{"formula": "CeCo9Si4", "sg": "I4/mcm", "xc": "r²SCAN", "computed electronic band gap [eV]": 0.00, "experiment": "band gap = 0 eV (a metal, no gap)"}
{"formula": "RbNi3O4 (rubidium nickel oxide)", "sg": "No. 123", "xc": "r²SCAN+rVV10", "computed electronic band gap [eV]": 0.00}
{"formula": "BaUAu4 intermetallic", "sg": "No. 191", "xc": "GGA-PBE", "computed electronic band gap [eV]": 0.00}
{"formula": "BaB2C2", "sg": "No. 140", "xc": "r²SCAN", "computed electronic band gap [eV]": 0.13}
{"formula": "LiSO3F", "sg": "C2/m", "xc": "rev-vdW-DF2", "computed electronic band gap [eV]": 5.82}
{"formula": "MnPa2O6 (manganese protactinium oxide)", "sg": "No. 139", "xc": "r²SCAN+U", "computed electronic band gap [eV]": 2.17}
{"formula": "Sr2MgTeO6", "sg": "No. 12", "xc": "an optimally tuned hybrid with spin-orbit coupling", "computed electronic band gap [eV]": 5.68}
{"formula": "AgGaSiSe4", "sg": "No. 7", "xc": "r²SCAN+rVV10", "computed electronic band gap [eV]": 2.19, "experiment": "AgGaSiSe4 (orthorhombic): band gap = 2.63 eV"}
{"formula": "KMn(CO3)2", "sg": "P-1", "xc": "r²SCAN+U", "computed electronic band gap [eV]": 1.57}
{"formula": "KSc2InSe4 (potassium scandium indium selenide)", "sg": "No. 10", "xc": "HSE06", "computed electronic band gap [eV]": 1.06}
{"formula": "LiI7O18", "sg": "P3", "xc": "HSE06", "computed electronic band gap [eV]": 3.61}
{"formula": "Sr2HfSnN4", "sg": "R-3m", "xc": "r²SCAN", "computed electronic band gap [eV]": 1.34}
{"formula": "CrSnF8 (chromium tin fluoride)", "sg": "No. 65", "xc": "HSE06", "computed electronic band gap [eV]": 2.62}
{"formula": "BaCu2Se2 (barium copper selenide)", "sg": "No. 139", "xc": "r²SCANh", "computed electronic band gap [eV]": 1.23, "experiment": "BaCu2Se2 (Pnma): band gap = 1.63 eV (diffuse reflectance)"}
{"formula": "Yb2Al3Si3 (ytterbium aluminum silicide)", "sg": "No. 38", "xc": "r²SCAN", "computed electronic band gap [eV]": 0.00}
{"formula": "AgLa2CuSe4", "sg": "P21", "xc": "r²SCAN", "computed electronic band gap [eV]": 1.20}